Calculated properties

r2SCAN meta-GGA predicts that Na2Ba4W2O11 (space group Amm2) has a theoretical band-gap energy of 3.81 eV.
r²SCAN+rVV10 gives Ce2Sb (space group I4/mmm) a volume per atom of 30.3 Å3/atom. Experiment gives it a volume of 30.65 Å³/atom (293 K, diffraction).